At the r2SCAN level, CaZn2P2 (space group P-3m1) shows an a-axis lattice constant of 4.013 angstrom and a c-axis lattice parameter of 6.818 angstrom. Experimentally, it has a = 4.038, c = 6.836 Å (diffraction).